{"compound": "Be₃HgS₂Se₂", "space_group": "#42", "method": "PET-MAD-S 1.6 (machine-learned potential)", "compression modulus [GPa]": 77}
{"compound": "Cd₃Te₄Zn", "space_group": "#160", "method": "revTPSS", "electron effective mass m* [m₀]": 0.08}
{"compound": "Hg₄MgSeTe₄", "space_group": "#44", "method": "PET-OMAD-S (machine-learned potential)", "compression modulus [GPa]": 41}
{"compound": "Al₂InSb₃", "space_group": "#119", "method": "r²SCAN", "remark": "without LO-TO splitting", "highest-frequency Γ mode without LO–TO splitting [1/cm]": 329}
{"compound": "Cl₆PdRa", "space_group": "#166", "method": "PET-MAD-S 1.6 (machine-learned potential)", "remark": "without LO-TO splitting", "highest-frequency Γ mode without LO–TO splitting [1/cm]": 302}
{"compound": "iron dicarbide (FeC₂)", "space_group": "#59", "method": "GGA-PBEsol", "density of states within about 0.4 eV of the Fermi energy [states/eV per atom]": 0.540, "spin polarization P close to the Fermi level [%]": -27.52, "frequency of the highest optical mode at Γ in the computed cell [1/cm]": 1456, "maximum atom-resolved spin moment [Bohr magnetons]": 0.481}
{"compound": "Mg₅PdZn", "space_group": "#123", "method": "GGA-PBEsol", "formation energy per atom [eV atom⁻¹]": -0.21}
{"compound": "MgSnF6", "space_group": "Fm-3m", "method": "GGA-PBEsol", "theoretical E_g [eV]": 4.92}
{"compound": "AuGaZr₂", "space_group": "#47", "method": "AM05", "density of states within about 0.2 eV of the Fermi energy [states/eV per atom]": 0.853, "mean Fermi velocity ⟨v_F⟩ [10⁵ m/s]": 3.776}
{"compound": "Au₂Ba₂Sn", "space_group": "#71", "system": "+1.5% (100) biaxial strain", "method": "HSE", "frequency of the lowest Γ-point optical mode (negative values denote imaginary frequencies) [1/cm]": 52.07}
{"compound": "β-tellurium trioxide", "system": "-1.6% (101̄0) biaxial strain", "method": "PET-MAD-S 1.6 (machine-learned potential)", "atomic volume [Å^3/atom]": 11.3, "experiment": "unstrained TeO3 (R-3c): volume = 11.27 Å³/atom (diffraction)"}
{"compound": "CGe₂NZr₄", "space_group": "#164", "method": "HSE", "frequency of the lowest Γ-point optical mode (negative values denote imaginary frequencies) [1/cm]": 82.05}